Computed values

gallium antimonate (I41md, #109), calculated at 300 K by r2SCAN -> lattice thermal conductivity (a) 24 W/(m K), lattice thermal conductivity (b) 24 W/(m K), lattice thermal conductivity (c) 28 W/(m K)
Ba3Fe2Ge4O14 (C2) by r²SCAN+U and HSE06 -> largest longitudinal e 1.10 C/m², largest longitudinal d 28.9 pC/N, largest shear d 42.2 pC/N, size of hydrostatic d 6.3 pC/N, largest longitudinal g 182 mV m/N, largest thickness coupling k2 9.0 %
Ag2AlF5 (Immm, #71) by r2SCAN -> mean on site force constant (Ag) 64 N/m, mean on site force constant (Al) 371 N/m, mean on site force constant (F) 131 N/m
Y3BiO7 (P-1, #2), n-type carriers by HSE06 with spin–orbit coupling -> Seebeck coefficient at 600 K (doping 1e+18 per cm³) -552 μV/K, Seebeck coefficient at 600 K (doping 1e+19 per cm³) -355 μV/K, Seebeck coefficient at 600 K (doping 1e+20 per cm³) -172 μV/K, Seebeck coefficient at 600 K (doping 1e+21 per cm³) -48 μV/K
defect chalcopyrite HgAl2Te4, calculated at 600 K by r²SCAN+rVV10 -> lattice thermal conductivity within one 100 nm grain (a) 0.61 W/(m K), lattice thermal conductivity within one 100 nm grain (b) 0.61 W/(m K), lattice thermal conductivity within one 100 nm grain (c) 0.58 W/(m K)
Ti2Ni2GaBi (I-42d), at 300 K by r2SCAN -> cubic forces at classical thermal displacements percent of harmonic 14, four phonon percent of heat carrying phonons scattering 2, tunnelling percent of conductivity 2
Ag2Cr3TaS8 (R-3m, #166) by r2SCAN (remark: has imaginary modes; without LO-TO splitting) -> highest zone-center phonon 401 cm⁻¹
PrZnSbO (P4/nmm) by r2SCAN -> rms displacement at 298 K (Pr, c) 0.091 Å, rms displacement at 298 K (Pr, perpendicular to c) 0.080 Å, rms displacement at 298 K (Zn, c) 0.136 Å, rms displacement at 298 K (Zn, perpendicular to c) 0.121 Å, rms displacement at 298 K (Sb, c) 0.104 Å, rms displacement at 298 K (Sb, perpendicular to c) 0.108 Å
Ga7AlO12 (P-1) by r2SCAN (remark: without LO-TO splitting) -> highest zone-center phonon 773 cm⁻¹
ZnO (R3m) by r2SCAN -> largest longitudinal e 1.12 C/m², largest longitudinal d 9.2 pC/N, largest shear d 14.6 pC/N, size of hydrostatic d 0.0 pC/N, largest longitudinal g 93.0 mV m/N, largest thickness coupling k2 6.1 %
GaAl2VO6 (R3, #146), calculated at 600 K by r²SCAN+U -> lattice thermal conductivity within one 100 nm grain (a) 4.5 W/(m K), lattice thermal conductivity within one 100 nm grain (b) 4.5 W/(m K), lattice thermal conductivity within one 100 nm grain (c) 4.7 W/(m K)
ordered Cd0.5Zn0.5S (Cm, #8) by r2SCAN (remark: without LO-TO splitting) -> highest zone-center phonon 322 cm⁻¹
dizinc stannate (Cmmm, #65), free holes by r²SCAN with spin–orbit coupling (remark: The undoped crystal's own electrons and holes change the coefficient by 10 μV/K or more up to 10¹⁸ per cm³ at 900 K, and the second set's often at heavier doping and lower temperature too. Those values hang on the gap, and on giving electrons and holes the same relaxation time. r2SCAN usually makes a gap too narrow. HSE06 gives these bands a gap of 2.49 eV) -> Seebeck coefficient at 900 K (doping 1e+18 per cm³) 814 μV/K, Seebeck coefficient at 900 K (doping 1e+19 per cm³) 638 μV/K, Seebeck coefficient at 900 K (doping 1e+20 per cm³) 440 μV/K, Seebeck coefficient at 900 K (doping 1e+21 per cm³) 241 μV/K
Zr2InC MAX phase (P63/mmc) by r2SCAN -> phonon-limited resistivity at 300 K 15 μΩ cm
ordered MgTe0.75Se0.25 (P-4m2, #115) by r²SCAN+rVV10 and r²SCAN -> mean longitudinal polar phonon 38 meV
tellurium-I by r²SCAN+rVV10 -> volume 34 Å³ per atom; vs measured: volume = 34.00 Å³/atom (diffraction)